Simulation summary

Crystal & Space group & Case & Theory & Result & experiment \\
\hline
anhydrite (CaSO$_{4}$) & - & - & r2SCAN+rVV10 & net magnetic moment 0.00 μB/atom & - \\
BaCu & Cmcm & (010) surface & r2SCAN & work function 2.43 eV & BaCu (P63/mmc): work function = 2.5 eV \\
Pb$_{2}$Sn(PO$_{4}$)$_{2}$ & C2/c, no. 15 & - & r2SCAN & mean electron effective mass 0.94 m_e & - \\
Nd$_{2}$Rh$_{2}$AuSi$_{3}$ & Amm2, no. 38 & - & r2SCAN & formation energy -1.07 eV/atom & - \\
BN & P$\bar{6}$m2, no. 187 & - & r2SCAN & electronic permittivity by r2SCAN 3.85 & BN (phase not stated): electronic permittivity = 4.5 (optical dielectric constant) \\
Rh$_{6}$SiAsP & P3m1, no. 156 & - & r2SCAN & density 9.52 g/cm³; energy above competing phases 6 meV/atom; cohesive energy 5.55 eV/atom; states at Fermi level 0.42 per eV per atom & - \\
AlGaIn2Sb4 at −2% strain & - & - & PBEsol & energy above the binaries 12.2 meV per atom & - \\
CaMgSi & I4/mmm, no. 139 & - & r2SCAN & formation energy -0.34 eV/atom & - \\